Simulation summary

crystal & symmetry & system & measured & theory & remark & result \\
\hline
Br3 Ru1 & C2/m, no. 12 & - & Br3 Ru1 (P63/mcm): volume 26.69 Å³/atom (293 K, diffraction) & r²SCAN+rVV10 & - & atomic volume 25.8 Å³/atom \\
Au1 Ca3 N1 & Pm$\bar{3}$m, no. 221 & - & - & GGA-PBEsol & - & D(E) averaged from about 0.2 eV below to about 0.2 eV above E$_F$ 0.510 states/eV per atom \\
Pd7Te & Fm-3m & - & - & PET-MAD-S 1.6 (machine-learned potential) & without LO-TO splitting & top zone-centre optical mode 205 cm-1 \\
K2 Pt1 S2 & Immm, no. 71 & - & volume 23.82 Å³/atom (diffraction) & rev-vdW-DF2 & - & atomic volume 24.0 Å³/atom \\
Al2 Ga4 P1 Sb5 & P3m1, no. 156 & - & - & SG4 & without LO-TO splitting & top zone-centre optical mode 342 cm-1 \\
Sc3Zr & Cmmm & - & - & r²SCAN+rVV10 & doubtful: it includes the strain energy of another functional's geometry & E$_{form}$ 0.06 eV atom⁻¹ \\
Ag1 Se3 Sr1 Y1 & Cmcm, no. 63 & - & - & DD-r²SCANH & - & computed E$_{gap}$ 2.61 eV \\
C2 Mg1 & P4$_2$/mnm, no. 136 & - & - & r²SCAN+rVV10 & - & atomic volume 12.6 Å³/atom \\
ordered CaIn$_{1.5}$Ga$_{0.5}$Te$_4$ & Pm, no. 6 & +2.4% biaxial strain in the (010) plane & - & optPBE-vdW & - & atomic volume 35.9 Å³/atom \\
B2 Fe1 & P6/mmm, no. 191 & - & - & rev-vdW-DF2+SOC & - & D(E) averaged from about 0.2 eV below to about 0.2 eV above E$_F$ 0.663 states/eV per atom; largest local magnetic moment (spin contribution) 0.579 μB; magnitude of the largest atomic orbital magnetic moment 0.016 μB \\
Co3 Pt1 & Pm$\bar{3}$m, no. 221 & - & - & AM05 & - & stiffness matrix element C12 191.5 GPa; stiffness matrix element C44 171.5 GPa; largest local magnetic moment (spin contribution) 1.725 μB; polycrystalline Poisson's ratio ν (Hill average) 0.286; aggregate compressional wave velocity V$_P$ 5.453 km s⁻¹; shear sound speed (polycrystalline) 2.985 km s⁻¹ \\
As3 S1 Ti2 & P4mm, no. 99 & - & - & mTASK & doubtful & D(E) averaged from about 0.2 eV below to about 0.2 eV above E$_F$ 0.246 states/eV per atom \\
Ir3 Mg1 Nb2 & P4/mmm, no. 123 & - & - & GGA-PBEsol & - & stiffness matrix element C33 281.7 GPa; stiffness matrix element C44 121.9 GPa; polycrystalline Poisson's ratio ν (Hill average) 0.309; aggregate compressional wave velocity V$_P$ 4.827 km s⁻¹; shear sound speed (polycrystalline) 2.539 km s⁻¹; elastic Debye temperature θ$_D$ 339.7 K \\
Ba4 C2 Cu1 Li1 O10 & I$\bar{4}$2m, no. 121 & - & - & MACE-MPA-0 (machine-learned potential) & - & atomic volume 14.6 Å³/atom \\
B1 Se1 & R$\bar{3}$m, no. 166 & +0.8% biaxial strain in the (0001) plane & - & r²SCAN+D3(BJ) & - & frequency of the lowest Γ-point optical mode (negative values denote imaginary frequencies) 132.1 cm-1; average κ$_L$ at 300 K 70.72 W/m·K; 300 K lattice thermal conductivity (LTC) transverse to the c axis 104.4 W/m·K; c-axis component of the lattice thermal conductivity tensor at 300 K 3.371 W/m·K; isotopically pure lattice thermal conductivity κ$_{pure}$ at 300 K, averaged over x, y and z 145.2 W/m·K \\
Al1 Bi1 In1 Sb1 & Pmm2, no. 25 & -0.8% biaxial strain in the (010) plane & - & r2SCAN meta-GGA & - & energy relative to the unstrained structure 1.244 meV/atom; mean biaxial stress (tension positive) -0.724 GPa \\
ordered Mg$_{0.25}$Zn$_{0.75}$Se & Pmm2, no. 25 & - & - & PBEsol+U & - & effective mass of electrons 0.13 m0 \\
Ga3AlBP5 & R3m & -0.75% uniaxial strain along [11-20] & - & AM05 & - & computed minimum direct band gap 0.760 eV \\
Al2 Se5 & I4/m, no. 87 & - & - & r2SCAN meta-GGA & - & effective mass of electrons 0.65 m0 \\
C2 Zr3 & P$\bar{3}$m1, no. 164 & +1.5% biaxial strain in the (11-20) plane, other dimensions held & - & HSE06 hybrid DFT & without LO-TO splitting & top zone-centre optical mode 571 cm-1 \\
ordered AlP$_{0.75}$As$_{0.25}$ & I$\bar{4}$2m, no. 121 & +1.2% uniaxial strain along [001] & - & GGA-PBEsol & - & atomic volume 21.1 Å³/atom \\
Cd2 In1 Sr1 Zn1 & C2, no. 5 & - & - & HSE06 hybrid DFT & - & D(E) averaged from about 0.4 eV below to about 0.4 eV above E$_F$ 0.413 states/eV per atom; max. Γ phonon freq. (computed cell) 178.9 cm-1 \\
Ir5 Ni1 & P$\bar{6}$m2, no. 187 & - & - & GGA-PBEsol & - & intrinsic resistivity at 300 K 12.3 micro-ohm cm \\
Cu3 Ir2 & C2/m, no. 12 & - & - & DFT-LDA & - & D(E) averaged from about 0.4 eV below to about 0.4 eV above E$_F$ 0.618 states/eV per atom \\